| Crystal | Space group | System | Functional | Atomic volume [A^3/atom] | experimental value |
|---|---|---|---|---|---|
| Mg2Cd3Te5 | I-4m2 | - | r²SCAN+D4 | 34.2 | - |
| cubic IrRhZnSi | F-43m, cubic | - | r²SCAN | 12.9 | - |
| rhombohedral Sc2NS | R-3m, rhombohedral | - | PBEsol | 13.9 | - |
| rhombohedral ordered Ge2.5Si0.5C | R3m, rhombohedral | - | PBEsol | 16.6 | - |
| antifluorite dilithium oxide | - | +1.5% uniaxial strain along [001] | r²SCAN | 8.1 | unstrained Li2O (Fm-3m): volume = 8.26 Å³/atom (diffraction) |
| orthorhombic Pb3SnS2Se2 | Cmmm, orthorhombic | at 6 GPa | r²SCAN | 25.1 | - |
| monoclinic AlGaSSe2 | Cm, monoclinic | - | r²SCAN+D3(BJ) | 21.8 | - |
| orthorhombic ZnPt2In | Pmm2, orthorhombic | - | r²SCAN+SOC | 16.0 | - |